DFT results

We ran GGA-PBEsol on Lu2W2C3 (space group C2/m) and found that its volume is 14 Å³ per atom.
When Ru3Ni5 (space group Cmmm) is calculated with GGA-PBEsol, the volume is 12 Å³ per atom.
When Ca2CdO3 (space group C2/m) is calculated with SevenNet-l3i5 (machine-learned potential), the volume is 14 Å³ per atom.
When ScSbSe3 (space group P21/m) is calculated with r²SCAN+D3(BJ), the volume is 26 Å³ per atom.
When Ni3Se (space group Cmcm) is calculated with GGA-PBEsol, the volume is 12 Å³ per atom.
We ran EAM (force field) on Ta2Co (space group I4/mcm) (under uniaxial strain of -1.5% in the [110] direction) and found that its volume is 16 Å³ per atom. As measured, unstrained Ta2Co (I4/mcm) has a volume of 15.49 Å³/atom (diffraction).
We ran r²SCAN on TiAlMo5 (space group Fmm2) and found that its volume is 16 Å³ per atom.
We ran r²SCAN+D3(BJ) on V2MoTe6 (space group C2/m) (under uniaxial strain of +0.75% in the [100] direction) and found that its volume is 25 Å³ per atom.
We ran PET-OMat-S (machine-learned potential) on Cu2PbSe2Te (space group Imm2) and found that its volume is 27 Å³ per atom.
We ran r²SCAN on Li3N (space group Cmcm) and found that its volume is 8 Å³ per atom. Experiment gives Li3N (P6/mmm) a volume of 11.36 Å³/atom (diffraction).
When Co3Al2Si (space group P4/mmm) (FM state) is calculated with GGA-PBEsol, the volume is 11 Å³ per atom.
When MgReS4 (space group Cmmm) is calculated with PET-OMat-S (machine-learned potential), the volume is 21 Å³ per atom.
When NdScSb (space group I4/mmm) is calculated with PET-OMat-S (machine-learned potential), the volume is 28 Å³ per atom.
When K2TlAs (space group Amm2) is calculated with CAM-B3LYP, the volume is 36 Å³ per atom.
When ZrAuIn (space group F-43m) is calculated with r²SCAN, the volume is 23 Å³ per atom.
We ran r²SCAN on Ag (space group R-3m) and found that its volume is 17 Å³ per atom. Experimentally, Ag (Fm-3m) has a volume of 16.87 Å³/atom (diffraction).
When BaCaTi2O6 (space group Pmm2) (under biaxial strain of +2.4% in the (100) plane) is calculated with r²SCAN, the volume is 13 Å³ per atom.
We ran r²SCAN on CoAuCuBi3 (space group P-3m1) and found that its volume is 22 Å³ per atom.
When Ni4SiGe3 (space group Pm) (+1.5% biaxial strain in the (010) plane) is calculated with r²SCAN, the volume is 13 Å³ per atom.
We ran PET-OMat-S (machine-learned potential) on B1 ZnS (under biaxial strain of -2.4% in the (001) plane) and found that its volume is 16 Å³ per atom. In experiments on unstrained ZnS (8-layer polytype, P63mc), the volume is 19.71 Å³/atom (diffraction).
When Sc5SiTe4 (space group I4/m) is calculated with PET-OMAD-S (machine-learned potential), the volume is 23 Å³ per atom.
When La2Pt3Hg3 (space group Amm2) is calculated with r²SCAN, the volume is 23 Å³ per atom.
When Ta3Hf4 (space group I4/mmm) is calculated with HSE, the volume is 21 Å³ per atom.
When LaAlSe3 (space group Pm-3m) is calculated with SevenNet-l3i5 (machine-learned potential), the volume is 24 Å³ per atom.
When Li2AgAsI6 (space group R-3) (at a pressure of 4 GPa) is calculated with GGA-PBEsol, the volume is 27 Å³ per atom.
When PdNi2 (space group P-3m1) is calculated with MACE-MPA-0 (machine-learned potential), the volume is 13 Å³ per atom.
When Zr2VN3 (space group Immm) (under uniaxial strain of +1% in the [100] direction) is calculated with SevenNet-0 (machine-learned potential), the volume is 11 Å³ per atom.
When Ti2SiGeO8 (space group Pmma) is calculated with rigid-ion Morse (force field), the volume is 10 Å³ per atom.
We ran PET-OMAD-S (machine-learned potential) on LaNiAl (space group P-62m) (under biaxial strain of +0.8% in the (0001) plane) and found that its volume is 19 Å³ per atom.
When Ba2BiTaO6 (space group Pmm2) is calculated with MACE-MPA-0 (machine-learned potential), the volume is 18 Å³ per atom.
When epsilon-Ti2N (space group P42/mnm) (under biaxial strain of +1.2% in the (100) plane) is calculated with r²SCAN+D3(BJ), the volume is 12 Å³ per atom. As measured, unstrained Ti2N (P42/mnm) has a volume of 12.37 Å³/atom (diffraction).
We ran HISS+SOC on Pt5CuSi (space group P4/mmm) and found that its volume is 15 Å³ per atom.